When AlIn2N2As (P3m1) is calculated with DFT-r2SCAN, the calculated band gap is 0.0 eV.

When 10H-carborundum (P3m1) (ε_[0001] = -1.2%, uniaxial) is calculated with DFT-PBEsol, the volume is 10 Å³ per atom. In the lab, unstrained SiC (P3m1) shows a volume of 10.34 Å³/atom (diffraction).

We ran RPBE on orthorhombic NiTiSi (biaxially strained by +2% in the (001) plane) and found that its density of states within about 0.4 eV of the Fermi level is 0.599 states/eV per atom.

When SnKCsCl6 (F-43m) (ε_[001] = -2.4%, uniaxial) is calculated with WC, the electron effective mass is 0.60 electron masses.

When calcite-type gallium orthoborate (R-3c) is calculated with DFT (LDA), the volume is 8 Å³ per atom. When it is measured, the volume is 8.53 Å³/atom (100 K, diffraction).

We ran DFT-PBE on BeY3PS4 (P-43m) (-1.5% biaxial strain in the (001) plane) and found that its density is 3.613 g/cm³, its mean distance to the nearest neighbour is 2.370 Å, its shortest distance from S to its first shell of neighbours is 2.049 Å, its longest distance from S to its first shell of neighbours is 2.049 Å and its strain normal to the (001) plane is 1.750 %.

When an atomically thin sheet of aluminum triiodide (+2% in-plane biaxial strain) is calculated with DFT-HSE06, the calculated smallest direct gap is 3.507 eV.

We ran PBEsol+D3 on LAH (P-43m) and found that its calculated band gap is 3.6 eV.

We ran MACE-MPA-0+D3(BJ) (machine-learned potential) on rutile titania and found that its bulk modulus is 208 GPa. When it is measured, the bulk modulus is 210.6 GPa (rutile, 298 K, Reuss value from single-crystal elastic constants).

We ran PET-MAD-S 1.6 (machine-learned potential) on AlGaNP (R3m) (at a pressure of 5 GPa) and found that its volume is 15 Å³ per atom.

When Hf5Co4Ni (P4/mmm) (+3% biaxial strain in the (001) plane) is calculated with DFT-PBEsol, the density of states within about 0.2 eV of the Fermi level is 1.037 states/eV per atom, the largest spin moment on one atom is 0.000 μB and the mean in-plane stress, positive in tension is 7.347 GPa.

We ran MACE-MPA-0+D3(BJ) (machine-learned potential) on orthorhombic zinc silicon nitride (ε_[100] = +1.5%, uniaxial) and found that its volume is 10 Å³ per atom.

When AgAsO3 (R3m) is calculated with DFT-PBEsol, the lowest optical phonon at the zone centre (negative if imaginary) is -138.8 cm⁻¹.

We ran r²SCANh on 4H-ZnS (P63mc) (+1.5% biaxial strain in the (0001) plane) and found that its calculated smallest direct gap is 3.390 eV. Experiment gives unstrained ZnS (4H, P63mc) a band gap of 3.85 eV.

When NiAs-type MoN (P63/mmc) (+1% biaxial strain in the (0001) plane, other dimensions held) is calculated with DFT-PBEsol, the mean distance to the nearest neighbour is 2.172 Å, the shortest distance from N to its first shell of neighbours is 2.172 Å and the longest distance from N to its first shell of neighbours is 2.172 Å.

When Ta5P6 (P63/mcm) is calculated with DFT-PBEsol, the formation energy is -0.6 eV per atom.

We ran mBJ on germanium oxide (Cc) (biaxially strained by -0.75% in the (001) plane) and found that its calculated smallest direct gap is 6.003 eV. Measurements on unstrained GeO2 (rutile, P42/mnm) find a band gap of 4.68 eV.

When Rb2Cs3Br2I3 (I4/mmm) is calculated with DFT-PBE, the calculated band gap is 3.8 eV.

When Co3PdSi4 (R3) is calculated with GFN1-xTB (tight binding), the elastic constant C44 is 59.43 GPa.

When calcite-type AlBO3 (R-3c) is calculated with DFT-r2SCAN, the electron effective mass is 0.95 electron masses.

We ran DFT-PBEsol on Al2CuCo2Ir (P-4m2) (remark: not the ground state) and found that its density is 7.947 g/cm³, its mean distance to the nearest neighbour is 2.413 Å, its lattice constant a is 4.146 Å, its lattice constant c is 5.197 Å and its mean distance from the Co site to its 10 nearest neighbours is 2.672 Å.

We ran DFT-HSE06 on BeS (F-43m) (on the lattice of BeSe) and found that its calculated smallest direct gap is 5.483 eV.

When a sheet of NbS2 is calculated with DFT-PBEsol, the density of states within about 0.2 eV of the Fermi level is 0.853 states/eV per atom and the mean in-plane Young's modulus of the sheet is 93.63 N/m.

When RbCs5Cl6 (P-3m1) is calculated with HSE06@PBE, the calculated smallest direct gap is 6.331 eV.

When TaNbSb2 (P1) (P1 order) is calculated with r²SCAN0 (remark: doubtful: it includes the strain energy of another functional's geometry), the energy relative to the Pc order is 0.051 meV/atom.

When AgNi2Co3 (P-3m1) is calculated with SevenNet-l3i5 (machine-learned potential) (remark: without LO-TO splitting), the highest zone-center phonon is 348 cm⁻¹.

When SnHfO4 (P2_12_12) is calculated with MACE-MPA-0+D3(BJ) (machine-learned potential), the volume is 12 Å³ per atom.

When hcp elemental silver (biaxially strained by +0.75% in the (11-20) plane) is calculated with EAM (force field), the volume is 17 Å³ per atom. As measured, unstrained Ag (P63/mmc) has a volume of 17.81 Å³/atom (diffraction).

When In4AlN4As (Imm2) is calculated with DFT-PBE, the volume is 17 Å³ per atom.

When hcp Cr (P63/mmc) is calculated with DFT-r2SCAN, the density of states within about 0.2 eV of the Fermi level is 1.333 states/eV per atom and the mean Fermi velocity is 3.309 10⁵ m/s.

When CuAu-ordered Ga2SbAs (P-4m2) (+1% biaxial strain in (001), no Poisson relaxation) is calculated with RPBE+SOC, the energy relative to the unstrained cell is 1.803 meV/atom and the mean in-plane stress, positive in tension is 1.021 GPa.

We ran PET-OMAD-S+D3(BJ) (machine-learned potential) on Zn2PCl (P3m1) and found that its lowest optical phonon at the zone centre (negative if imaginary) is 45.38 cm⁻¹.